CO2-III (Cmce) | rVV10 (remark: doubtful: two programs disagree under rVV10) | average volume per atom 14.0 Å^3/atom [experimental value: CO2 (Pa-3): volume = 14.82 Å³/atom (150 K, diffraction)]
Ag₂SnSSe₂ (Cmc2₁), strained +1.12% in shear between [010] and [100] | B3PW91 | computed minimum vertical band gap 1.288 eV
Pt7Ni5 (Pmm2), +2% biaxial strain in the (010) plane | PBEsol+DMFT | largest screened d-shell local moment in the paramagnetic phase 0.557 μ_B | max. instantaneous d moment 1.062 μ_B | mass enhancement m*/m 1.837
TiCoSi (F-43m) | SevenNet-l3i5 (machine-learned potential) | enthalpy of formation -0.73 eV/atom
Gd2Pd6In (P-3m1), +1.5% uniaxial strain along [0001], other dimensions held | r²SCAN | total magnetic moment per atom 1.60 μB/atom
DyHgPb (F4̄3m) | PBEsol | density of states within about 0.2 eV of the Fermi energy 3.058 states/eV per atom | mean Fermi velocity ⟨v_F⟩ 0.871 10⁵ m/s | spin polarisation near the Fermi level -85.38 % | maximum atom-resolved spin moment 4.495 μ_B
Mn2CoIn (F-43m), +2.4% biaxial strain in the (001) plane, other dimensions held | PBEsol (remark: doubtful) | total magnetic moment per atom 0.44 μB/atom [experimental value: unstrained Mn2CoIn (F-43m): saturation moment per atom = 0.475 μB (polycrystal, 5 K, SQUID)]
Fe₃Pd₄ (C2/m) | HSE06 | average volume per atom 14.5 Å^3/atom